| formula | symmetry | case | functional | remark | result | experiment |
|---|---|---|---|---|---|---|
| PtNi2Pb | I-4m2 | - | MACE-MPA-0 (machine-learned potential) | without LO-TO splitting | ω<sub>max</sub>(Γ) 153 cm-1 | - |
| orthorhombic Al<sub>3</sub>PAsSb | C222<sub>1</sub>, no. 20 | external pressure of 3 GPa | PBEsol | - | min. optical phonon freq. at Γ (imag. as negative) 65.42 cm-1; lattice thermal conductivity (κ<sub>xx</sub> + κ<sub>yy</sub> + κ<sub>zz</sub>)/3 at 300 K 23.34 W/m-K; direction-averaged lattice contribution to the thermal conductivity at 300 K with every element isotopically pure 23.59 W/m-K | - |
| rhombohedral PtCuAl<sub>4</sub> | R-3m, no. 166 | - | MS0 | - | V/N 16 Å^3/atom | - |
| monoclinic ordered Hg<sub>0.5</sub>Zn<sub>0.5</sub>S | Cm, no. 8 | - | PBEsol | - | V/N 22 Å^3/atom | - |
| Cl1 Lu1 O4 Sb2 | P4/mmm, tetragonal | - | MACE-MPA-0 (machine-learned potential) | - | bulk elastic modulus 84 GPa | - |
| WC-type VN | P-6m2, no. 187 | - | PBEsol | - | theoretical density 6.468 g/cm³; mean nearest-neighbour distance 2.041 Å; unit-cell parameter a 2.710 Å; lattice parameter c 2.621 Å; average nearest-neighbor distance around V (CN = 6) 2.041 Å | VN (phase not stated): density 6.13 g/cm³ (cubic) |
| monoclinic BiSBr | P2<sub>1</sub>/m, no. 11 | +1.6% (100) biaxial strain | MACE-MPA-0+D3(BJ) (machine-learned potential) | - | V/N 31 Å^3/atom | unstrained BiSBr (Pnma): volume 26.00 Å³/atom (diffraction) |
| monoclinic Sn<sub>2</sub>TiSe<sub>6</sub> | C2/m, no. 12 | - | r2SCAN+rVV10 | - | bulk elastic modulus 32 GPa | - |